crystal  space group  theory  result  measured
Ba2ZrSnO6  Fm-3m, No. 225  PBE0@PBE  calculated band gap 6.79 eV  BaZr0.5Sn0.5O3 (alloy, Pm-3m): band gap = 4.2 eV (UV-vis diffuse reflectance at room temperature)
palladium dioxide  Fm-3m, No. 225  DFT-LDA  electronic density of states near the Fermi level (within about 0.2 eV) 0.614 states/eV per atom; average band velocity magnitude at E_F 3.947 10⁵ m/s  -